compound & space group & system & theory & result & expt. \\
\hline
paraelectric barium monoaluminate & - & +2.4% biaxial strain in the (0001) plane, other dimensions held & optPBE-vdW & computed smallest direct gap 3.845 eV & unstrained BaAl2O4 (P63): band gap 5.8 eV (approximate) \\
Li$_3$OPSe$_3$ & Cm & - & r2SCANh & computed smallest direct gap 3.531 eV & - \\
monoclinic CNRb & - & at 0.5 GPa & DD-r2SCANH & computed smallest direct gap 9.889 eV & - \\
AsB$_3$InP$_3$ & Cm & +1% biaxial strain in the (001) plane & HSE06 & computed smallest direct gap 0.949 eV & - \\
MgHg2Zn3Se6 & Pmm2 & at 2 GPa & HSE06 & computed smallest direct gap 1.430 eV & - \\
BaBrHSe & P6$_3$mc & - & PBEsol & computed smallest direct gap 3.004 eV & - \\
As$_4$GeIn$_2$Zn & I$\bar{4}$2m & on the lattice of ZnIn2SnAs4 & HSE06 & computed smallest direct gap 0.317 eV & - \\
BGO (Bi$_4$Ge$_3$O$_{12}$) & I4/mmm & +4.5% uniaxial strain along [110], other dimensions held & HSE06+D3(BJ) & computed smallest direct gap 3.140 eV; median energy of the optical transitions 7.948 eV & unstrained Bi4Ge3O12 (eulytite, I-43d): band gap 4.1 eV (298 K, approximate value) \\
Al$_8$AsN$_2$P$_4$Sb & Fmm2 & +1.5% uniaxial strain along [001] & HSE06 & computed smallest direct gap 0.821 eV & - \\
BaGa$_2$Se$_4$ & Cccm & +2.25% biaxial strain in the (010) plane & DD-r2SCANH & computed smallest direct gap 3.493 eV & - \\
ordered Mg$_{0.4}$Cd$_{0.4}$Zn$_{0.2}$Se & Imm2 & on the lattice of Mg2Cd2ZnS5 & r2SCAN0 & computed smallest direct gap 3.871 eV; median energy of the optical transitions 8.173 eV & - \\
In2PAs & Pm & +0.5% biaxial strain in the (100) plane & HSE06 & computed smallest direct gap 0.843 eV & - \\
Na2AgF3 & P-3m1 & - & PBEsol & computed smallest direct gap 1.859 eV & - \\
Cd$_5$HgSTe$_5$ & Pmm2 & - & TPSSh & computed smallest direct gap 1.029 eV & - \\
wurtzite zinc telluride & P6$_3$mc & +3% biaxial strain in the (11-20) plane & TASK & computed smallest direct gap 2.136 eV & ZnTe (P63mc): band gap 2.3 eV (nanostructure, micro-photoluminescence of single nanowires at room temperature) \\
Ag$_3$HfNaTe$_4$ & P$\bar{4}$3m & +0.8% uniaxial strain along [001] & GLLB-SC & computed smallest direct gap 3.084 eV & - \\
Cd$_5$MgS$_5$Te & P3m1 & - & M08-HX & computed smallest direct gap 2.904 eV & - \\
La$_3$Li$_3$Pd$_2$PtSi$_3$ & Imm2 & - & r2SCAN & computed smallest direct gap 0.481 eV & - \\
AlIn$_6$P$_7$ & R3m & - & GW (G0W0 from r2SCAN) & computed smallest direct gap 1.586 eV & - \\
Pb3CdSnTe5 & R3m & +0.8% biaxial strain in the (0001) plane & SCAN & computed smallest direct gap 0.718 eV & - \\
S$_2$Se$_2$SnZr & P3m1 & -1.2% biaxial strain in the (0001) plane & HSE06@PBE & computed smallest direct gap 2.067 eV & - \\
LiZn2GaS4 & I-42m & -2.4% biaxial strain in the (100) plane & r2SCAN+D3(BJ) & computed smallest direct gap 3.125 eV & - \\
carbon dioxide (CO$_2$) & Pbcn & at 8 GPa & vdW-DF3-opt2 & computed smallest direct gap 6.785 eV & - \\
C$_{22}$H$_{14}$N$_2$O$_2$S & C2/c & +1.6% biaxial strain in the (100) plane & MN15-L & computed smallest direct gap 2.020 eV & - \\